Simulation summary

Q: What does r2SCAN give for MgCd2O3 in P-3m1?
A: The distance to the next valence band is 0.00 eV.

Task: estimate the r²SCAN shifted to the HSE06 gap result for NaEuCr2O8 in I-4m2.
Answer: onset of direct absorption at 1 per μm 3.17 eV, theoretical onset above band gap 0.04 eV, onset of direct absorption at 10 per μm 3.28 eV, direct absorption at 589 nm 0.00 per μm and efficiency of an ideal solar cell 0.5 μm thick by direct absorption 2.9 %

Q: What does HSE06 give for HgGa2TeS3 in P1?
A: The theoretical least direct gap is 2.12 eV, the theoretical band gap with spin-orbit coupling is 2.06 eV and the theoretical least direct gap with spin-orbit coupling is 2.06 eV.

Task: estimate the r2SCAN result for BiHfZrO6 in Cmm2.
Answer: energy above hull 87 meV/atom, cohesive energy 6.28 eV/atom, density 7.84 g/cm³ and formation energy with spin-orbit coupling -2.736 eV/atom

Q: What does r2SCAN give for CsHgPO4 in Pnma?
A: The mean Bader basin volume (Cs) is 35.8 Å³, the mean Bader basin volume (Hg) is 22.1 Å³, the mean Bader basin volume (P) is 2.9 Å³ and the mean Bader basin volume (O) is 16.2 Å³.

Task: estimate the r2SCAN result for Cs2U4Nb4O23 in Cm.
Answer: electrons per atom (filled shells, Nb 4d) 2.5, band centre from the valence band top (filled shells, Nb 4d) -3.88 eV, electrons per atom (filled shells, O 2p) 4.6 and band centre from the valence band top (filled shells, O 2p) -2.42 eV

Q: What does r2SCAN give for La2NiGa8 in P4/mmm?
A: The plasma frequency is 4.49 eV, the rms Fermi velocity is 6.15 ×10⁵ m/s, the resistivity times mean free path is 16.3 ×10⁻¹⁶ Ω m², the lowest plasma frequency is 3.07 eV, the highest plasma frequency is 5.06 eV and the resistivity times mean free path along best axis is 13.1 ×10⁻¹⁶ Ω m².

Q: What does r²SCAN+U give for Mg6VO8 in Fm-3m?
A: The mean Bader charge (Mg) is 1.75 e, the mean Bader charge (V) is 2.17 e and the mean Bader charge (O) is -1.58 e.

Task: estimate the r2SCAN result for NbV3Ga2C2 in P3m1.
Answer: elastic constant (C11) 334 GPa, elastic constant (C12) 83.0 GPa, elastic constant (C13) 132 GPa, elastic constant (C33) 311 GPa, elastic constant (C44) 146 GPa and elastic constant (C14) -3.8 GPa

Q: What does HSE06 give for Sr4Ca4Co5Fe3O24 in P1?
A: The theoretical band gap is 0.00 eV.

Q: What does r2SCAN give for SrMgPt2Ga4 in Amm2?
A: The absorption of a small sphere in water (400 to 700 nm) is 19 μm²/μm³ and the absorption of a small sphere in water (700 to 1350 nm) is 4.7 μm²/μm³.

Q: What does r²SCAN+rVV10 give for 1T-TiS2 in P-3m1?
A: The shear modulus is 30.7 GPa, the Young's modulus is 74.1 GPa, the Poisson ratio is 0.21, the density is 3.22 g/cm³, the hydrostatic bulk modulus is 33.3 GPa and the universal anisotropy index is 3.9.
As measured, it has a density of 3.242 g/cm³ (CdI2 type, single crystal, measured density) and a bulk modulus of 45.9 GPa (by x-ray diffraction under pressure).